Calculations on the (100) surface of tetragonal Al2 Ga1 In1 N4 [No. 82] (11.4 Å thick) with HSEsol yield an electron affinity of 4.28 eV.
Calculations on the (100) surface of PdSe2 [Pa-3] (9.5 Å film) with r²SCAN yield a surface energy of 0.26 J/m².
With PBE, we obtain for Bi(Ru) in marcasite-type ruthenium ditelluride (substituted fraction x = 1/8) a lattice constant a of 5.469 Å, a lattice constant b of 6.618 Å, a lattice constant c of 4.148 Å, a mean distance from the doped site to its 6 nearest neighbours of 3.013 Å and a change in volume per atom of 6.931 %.
Calculations on monoclinic Al2 As10 Ga5 In3 [No. 6] with PBE yield a density of 4.886 g/cm³, a mean distance to the nearest neighbour of 2.514 Å, a lattice constant a of 7.208 Å, a lattice constant b of 4.158 Å, a lattice constant c of 17.14 Å and a β of the conventional cell of 98.19 °.
Calculations on a two-dimensional crystal of monoclinic ordered InSe0.75S0.25 [No. 6] (1-layer slab) with HSE06@PBE yield a computed band gap of 2.37 eV.
Calculations on N(C) (next to 1 V) in trigonal C2 In1 V1 [No. 156] (6.25% N substitution) with PBE yield a net spin moment of the cell of 1.184 μB and a largest spin moment on one atom of 0.326 μB.
With r2SCAN+D3(BJ), we obtain for monoclinic Cd2 Ge1 Li4 O8 Si1 [No. 6] (remark: doubtful: it includes the strain energy of another functional's geometry) an energy of mixing from Li2CdGeO4 and Li2CdSiO4 in the Pmn21 structure of 1.763 meV/atom.
Calculations on Br(S) (next to 1 Hg and 3 Zn) in hexagonal ordered Hg0.5Zn0.5S [No. 186] (substituted fraction x = 1/16) with PBEsol yield a computed widest gap near the Fermi level of 0.295 eV and a computed gap between filled and empty levels of 0.000 eV.
Calculations on hexagonal Ba1 Nb1 S3 [No. 194] with r²SCAN yield a density of 4.579 g/cm³, a mean distance to the nearest neighbour of 2.684 Å, a lattice constant a of 6.918 Å, a lattice constant c of 5.711 Å and a mean distance from Nb to its 6 nearest neighbours of 2.490 Å.
With rev-vdW-DF2, we obtain for a two-dimensional crystal of tetragonal Fe1 Mn1 Te2 [No. 115] (4-layer) a density of states within about 0.2 eV of the Fermi level of 0.529 states/eV per atom, a spin polarisation near the Fermi level of 32.02 % and a largest spin moment on one atom of 2.220 μB.
With PBEsol, we obtain for the (010) surface of orthorhombic C3 Ta2 V1 [No. 71] (10.9 Å thick) a work function of 3.91 eV.
With r²SCAN, we obtain for a two-dimensional crystal of Ga4 S2 Se1 Te1 an electron affinity of 3.65 eV.
Experimentally, bulk MgSe (zinc blende, F-43m) has a band gap of 4.05 eV (300 K). With HSE06@PBE, we obtain for the (110) surface of zinc-blende magnesium selenide (10.5 Å thick) a computed smallest direct gap of 3.670 eV.
With PBE+SOC, we obtain for the (001) surface of fcc cadmium metal (11.3 Å thick) (remark: doubtful) a density of states within about 0.2 eV of the Fermi level of 0.445 states/eV per atom.
Calculations on H(O) (next to 1 W) in tetragonal ordered Mo0.5W0.5O3 [No. 99] (8.33% H substitution) with PBE (remark: doubtful) yield a lattice constant c of 4.067 Å and a mean distance from the doped site to its nearest neighbour of 1.757 Å.
Calculations on the (11-20) surface of NiFe [P-6m2] (7.4 Å film) with PBEsol yield a surface energy of 2.62 J/m².
With PBE, we obtain for TaNbP2 [P-6m2] a computed band gap of 0.00 eV.
Calculations on the (110) surface of tetragonal ordered Hf0.5Zr0.5O2 [No. 88] (3.6 Å thick) with PBEsol yield an electron affinity of 2.44 eV.
Experiment gives Fe (Im-3m) a volume of 11.77 Å³/atom (300 K, diffraction). With PBE, we obtain for ferrite (elemental iron) a volume of 11.5 Å³ per atom.
Calculations on the (010) surface of monoclinic ordered Al0.25Ga0.75As [No. 8] (9.9 Å thick) with LDA yield a surface energy of 0.74 J/m².
With MACE-MPA-0 (machine-learned potential), we obtain for neutral Ga(In) in rhombohedral Ga1 In1 N1 Sb1 [No. 160] (28-atom supercell, referenced to the pure elements) a formation energy of 0.03 eV.
Calculations on the (110) surface of PtAl4 [I4/m] (8.8 Å film) with PBEsol yield a mean distance to the nearest neighbour of 2.553 Å, a distance between the film's outermost nuclei of 8.122 Å and a shortest distance between two atoms of 2.528 Å.
With HSE06@PBE, we obtain for the (100) surface of orthorhombic ordered Ge0.25Si0.75O2 [No. 65] (9.1 Å thick) an electron affinity of 4.32 eV.
With PBE, we obtain for a neutral Al-on-Ta antisite in HfTaAlC [P-3m1] (32-atom cell, from the pure elements) a formation energy of 1.85 eV.